compound, symmetry, system, theory, remark, result, lab value
NiAs-type FeTe, -, -, DFT (PBE), doubtful, lattice parameter a 3.870 Å; c-axis lattice parameter 5.337 Å; mass per unit volume 8.802 g/cm^3; ⟨d_NN⟩ 2.602 Å, "a = 3.81, c = 5.66 Å (NiAs type (B8)); FeTe (tetragonal, P4/nmm): density = 6.8 g/cm³ (298 K)"
Sc2AlGa3N6, Cm, at 3 GPa, DFT (PBE), -, calculated electronic band gap 1.8 eV, -
tetragonal CuMnSb, I-4m2, under uniaxial strain of +2% in the [110] direction, DFT (PBEsol), -, volume per atom 18 Å³ per atom, -
Ca6V3FeO12, R32, -, PBE+U, -, maximum atom-resolved spin moment 3.730 μ_B, -
Al4TeSe2S, -, two-dimensional crystal, PBE+D3(BJ), doubtful, EA 3.9 eV, -
trigonal Mg2GeO4, P-3m1, -, DFT (PBEsol), -, calculated minimum vertical band gap 3.281 eV, "Mg2GeO4 (spinel, Fd-3m): optical gap = 5.1 eV (film, spectroscopic ellipsometry)"
CsCl-type AgMg, -, -, r2SCAN meta-GGA, -, volume per atom 18 Å³ per atom, volume = 18.16 Å³/atom (diffraction)
cubic NbMo, Pm-3m, -, WC, -, electronic density of states near the Fermi level (within about 0.4 eV) 0.656 states/eV per atom, -
rhombohedral NaBiHf2O6, R3, -, MACE-MPA-0 (machine-learned potential), -, lowest zone-center optical phonon frequency (negative if imaginary) 92.89 1/cm, -
hexagonal TaB2, -, -, r2SCAN meta-GGA, -, lowest zone-center optical phonon frequency (negative if imaginary) 406.1 1/cm, -
monoclinic Ta3IrSi4, Pm, -, MACE-MPA-0 (machine-learned potential), doubtful: it relaxed to a cell whose proportions differ from the given one's by over 8%, bulk modulus 182 GPa, -
Ge3TiO8, C2/m, on the lattice of Ge3SiO8, r2SCAN meta-GGA, -, calculated minimum vertical band gap 2.654 eV, -
cubic GaB3P4, P-43m, -, GW (G0W0 from PBE), -, calculated minimum vertical band gap 1.054 eV, -
anatase TiO2, I41/amd, +3% biaxial strain in the (001) plane, DFT (PBE), -, volume per atom 12 Å³ per atom, "unstrained TiO2 (I41/amd): volume = 11.35 Å³/atom (298 K, diffraction)"
hexagonal TaWMoP3, P-6m2, -, DFT (PBEsol), -, enthalpy of formation -0.8 eV atom⁻¹, -
CdCr2S4 thiospinel, -, "(001) biaxial strain, ε_∥ = +1%, ε_⊥ = 0", DFT (PBE), -, maximum atom-resolved spin moment 2.741 μ_B; energy difference ΔE with respect to the unstrained lattice 2.141 meV/atom; average of the two in-plane principal stresses (tension taken as positive) 1.714 GPa, "unstrained CdCr2S4 (normal cubic spinel, Fd-3m): ordered moment = 3 μB (single crystal, for Cr, 2 K, SQUID magnetometry)"
orthorhombic SnS, Pnma, (100) plane strained biaxially by -3%, DFT (PBEsol), -, volume per atom 22 Å³ per atom, unstrained SnS (Pnma): volume = 24.31 Å³/atom (diffraction)
Pt2CuAl, P4/mmm, +1.5% uniaxial strain along [110], DFT-LDA, -, lattice parameter a 3.940 Å; c-axis lattice parameter 3.434 Å; mass per unit volume 14.97 g/cm^3; ⟨d_NN⟩ 2.613 Å; shortest Al–neighbor distance in the first coordination shell 2.613 Å; maximum distance from Al to its first-shell neighbors 2.807 Å, -
monoclinic In2GaAl3P6, Cm, -, r2SCAN meta-GGA, -, calculated electronic band gap 1.8 eV, -
orthorhombic TiZrO4, Cmmm, in the HfZrO4 lattice, r2SCAN meta-GGA, -, lowest zone-center optical phonon frequency (negative if imaginary) -271.7 1/cm, -
InGaAs2, Cm, Cm order with 56% unlike pairs, PBEsol+D3(BJ), doubtful: it includes the strain energy of another functional's geometry, enthalpy of formation -0.2 eV atom⁻¹, -
Li2TiWO6, R3, -2.25% uniaxial strain along [0001], DFT (PBE), -, volume per atom 10 Å³ per atom, -
orthorhombic Ni3Fe, Pmmn, "+1.5% shear, axes [100] and [001]", DFT (PBEsol), -, magnetic moment 1.1 μB/atom, "unstrained Ni3Fe (Cu3Au type, Pm-3m): saturation moment per atom = 1.2 μB (ordered, approximate)"
trigonal NaLi5Sb2, P3m1, -, DFT (PBEsol), -, C33 58.91 GPa; C44 14.38 GPa; Poisson's ratio (Voigt–Reuss–Hill average) 0.199; longitudinal sound velocity v_l (polycrystalline) 4.317 km/s; polycrystalline transverse sound velocity 2.646 km/s; Debye temperature (elastic) 315.3 K, -
trigonal Zn2SSe, P3m1, -, r2SCAN meta-GGA, -, volume per atom 21 Å³ per atom, -
trigonal K2PtC2, P-3m1, -, r2SCAN meta-GGA, -, calculated minimum vertical band gap 1.078 eV, -
orthorhombic Zn3SSe2, Immm, -, DFT (PBEsol), -, electronic density of states near the Fermi level (within about 0.2 eV) 0.275 states/eV per atom, -
orthorhombic Hf2ZrSiO8, Cmmm, in the Hf2ZrTiO8 lattice, r2SCAN meta-GGA, -, ⟨d_NN⟩ 1.963 Å; average nearest-neighbor distance at the 6-coordinate Si site 1.876 Å, -
Fe4Co3Ni, Pmm2, +1% biaxial strain in the (010) plane, DFT (PBE), -, magnetic moment 1.9 μB/atom, -
chalcopyrite CuAlSe2, -, -, DFT (PBEsol), -, mass per unit volume 4.817 g/cm^3; ⟨d_NN⟩ 2.402 Å; lattice parameter a 5.569 Å; c-axis lattice parameter 11.05 Å; average nearest-neighbor distance at the 4-coordinate Al site 2.412 Å, "density = 4.7 g/cm³ (chalcopyrite), a = 5.617, c = 10.92 Å (chalcopyrite, 298 K)"
orthorhombic HfZr3O8, Pmm2, "(100) biaxial strain, ε_∥ = +2.4%, ε_⊥ = 0", DFT (PBE), doubtful, m_h* (harmonic average over directions) 1.477 m_e, -
half-Heusler CoMnSb, -, -, CHGNet 0.3.0 (machine-learned potential), -, VRH shear modulus G 12.36 GPa; isotropic Young's modulus in the Voigt–Reuss–Hill (VRH) scheme 35.65 GPa; C11 135.6 GPa; C12 87.96 GPa; C44 7.70 GPa; Poisson's ratio (Voigt–Reuss–Hill average) 0.443, -